Experimentally, GaTi2 (P63/mmc) has a volume of 16.15 Å³/atom (diffraction). DFT (r2SCAN) gives hexagonal GaTi2 (space group P63/mmc) a volume of 16.0 A^3/atom.